Simulation summary

BaSi2 (space group P6/mmm), (11-20) surface, 16.4 Å film
functional: PBEsol
surface energy: 0.49 J/m2

beta-Si3N4
functional: PBEsol
formation energy: -1.26 eV/atom
experimental value: formation enthalpy -828 kJ/mol (powder, 298.15 K, fluorine combustion calorimetry)